compound, space group, functional, remark, ΔH_f [eV/atom], measured
SiTe2F5, "C2/m, monoclinic", HSE06+D3(BJ), doubtful: it includes the strain energy of another functional's geometry, -2.27, -
NbPt2, "I4/mmm, tetragonal", vdW-DF, -, -0.69, -
SrMg3Ag2, "P6/mmm, hexagonal", HSE06 hybrid DFT, doubtful: it includes the strain energy of another functional's geometry, -0.19, -
InSnF5, "Immm, orthorhombic", r²SCAN+SOC, -, -2.43, -
KMgSb, "P4/nmm, tetragonal", DFT-LDA, -, -0.64, -
Sb4SeTe5, "R-3m, rhombohedral", DFT-LDA, -, -0.15, -
TaAg2In, P2/m, vdW-DF, -, 0.34, -
Na2SnCl6, "P-31m, trigonal", SG4, doubtful: it includes the strain energy of another functional's geometry, -1.27, -
Nb2Co2GaSb, "I-42d, tetragonal", GGA-PBEsol, -, -0.44, -
Hf2Ta2C3N, Pmmm, HSE06 hybrid DFT, doubtful: it includes the strain energy of another functional's geometry, -1.09, -
MgCu2SbS4, I-42m, r2SCAN meta-GGA, -, -0.57, -
Nb2Pd2LiAg, Amm2, BEEF-vdW, -, 0.06, -
La4As3Sb, "Cmmm, orthorhombic", DFT-LDA, -, -1.45, -
Fr2MgZnI6, P-3m1, optB88-vdW, -, -1.44, -
TlSiS3, "P-31m, trigonal", DFT-LDA, -, -0.45, -
C15 Laves phase TaV2, -, HSE06 hybrid DFT, doubtful: it includes the strain energy of another functional's geometry, -0.17, -
Ga4AlN5, "I-4, tetragonal", GGA-PBEsol, -, -0.76, -
AgAuZnCl4, "I-4, tetragonal", TM, doubtful: it relaxed to a cell whose proportions differ from the given one's by over 8%, -0.54, -
Y5AlN6, "Cmmm, orthorhombic", r²SCAN+D3(BJ)-ATM, -, -1.76, -
Hf3S3SeTe2, "P31m, trigonal", rev-vdW-DF2, -, -1.42, -
Cd2HgBeS4, "Pmm2, orthorhombic", PET-OMat-S (machine-learned potential), -, -0.56, -
Ag2Au2Sn, "Cm, monoclinic", HSE06 hybrid DFT, -, -0.06, -
Rh3Ru, "Pm-3m, cubic", optB86b-vdW, -, 0.04, -
WV, "Fd-3m, cubic", PET-MAD-S 1.6 (machine-learned potential), -, -0.13, -
K4Na2PBi, "P-6m2, hexagonal", HSE06 hybrid DFT, -, -0.37, -
ZrNi2Cu, "I-4m2, tetragonal", HSE06 hybrid DFT, doubtful: it includes the strain energy of another functional's geometry, -0.31, -
SnPbGe7Si, Cm, r2SCAN meta-GGA, -, 0.10, -
PtCu3, Cmmm, r²SCAN+D3(BJ)-ATM+SOC, -, -0.11, "PtCu3 (Pm-3m): formation enthalpy -43.19 kJ/mol, or -0.1119 eV/atom (powder, direct synthesis calorimetry)"
Sr3SnO4, "Amm2, orthorhombic", GGA-PBEsol, -, -2.44, -
WIr3O8, R-3, r2SCAN meta-GGA, -, -1.20, -
HfTi3Ga2N2, "P3m1, trigonal", HSE06 hybrid DFT, doubtful: it includes the strain energy of another functional's geometry, -1.24, -
SrZn2P2, "I4/mmm, tetragonal", SOGGA11, -, -0.72, -